DFT results

We ran DFT-PBEsol on gallium at the cadmium position (Ga<sub>Cd</sub>) (site 2 of 4) in Mg<sub>2</sub>Cd<sub>4</sub>Se<sub>3</sub>Te<sub>3</sub> (P3m1, trigonal) (on 1 of 12 sublattice sites) and found that its lattice constant a is 4.425 Å, its lattice constant c is 21.52 Å, its mean distance from the doped site to its 4 nearest neighbours is 2.626 Å and its change in volume per atom is -0.139 %.
We ran DFT-PBE on CsCl-type ScAg and found that its lattice constant a is 3.435 Å, its density is 6.262 g/cm³, its mean distance to the nearest neighbour is 2.975 Å and its shortest distance between two atoms is 2.975 Å. Experimentally, it has a = 3.412 Å (experimental lattice constant quoted from earlier work).
We ran DFT-PBE on tin at the germanium position (Sn<sub>Ge</sub>) (site 5 of 6) in Ge<sub>6</sub>SiC (P3m1, trigonal) (on 1 of 24 sublattice sites) and found that its lattice constant a is 3.882 Å, its lattice constant c is 12.78 Å, its mean distance from the doped site to its 4 nearest neighbours is 2.540 Å and its change in volume per atom is 1.902 %.
When ZrTiSi4 (F222) is calculated with DFT-PBEsol, the lattice constant a is 4.923 Å, the lattice constant b is 8.420 Å and the lattice constant c is 8.727 Å.
When FeNiB2 (Amm2) is calculated with DFT (LDA), the lattice constant a is 2.999 Å, the lattice constant b is 2.803 Å, the lattice constant c is 7.171 Å, the density is 7.502 g/cm³, the mean distance to the nearest neighbour is 1.937 Å and the shortest distance between two atoms is 1.824 Å.
When O substituting for N (site 2 of 3) in Sc3InN4 (P4/mmm) (under -2.4% of biaxial strain in the (001) plane, 1 in 16) is calculated with DFT-PBE, the lattice constant a is 4.462 Å, the lattice constant c is 4.645 Å, the mean distance from the doped site to its 6 nearest neighbours is 2.310 Å and the change in volume per atom is -0.144 %.
We ran DFT-PBEsol on CdHgS<sub>2</sub> (R3m, rhombohedral) and found that its lattice constant a is 4.147 Å, its lattice constant c is 20.25 Å, its density is 6.228 g/cm³, its mean distance to the nearest neighbour is 2.533 Å and its shortest distance between two atoms is 2.529 Å.
When hafnium at the titanium position (Hf<sub>Ti</sub>) in TiNbCN (R3m, rhombohedral) (on 1 of 7 sublattice sites) is calculated with DFT-PBEsol, the lattice constant a is 3.076 Å, the lattice constant c is 15.21 Å, the mean distance from the doped site to its 6 nearest neighbours is 2.201 Å and the change in volume per atom is 1.673 %.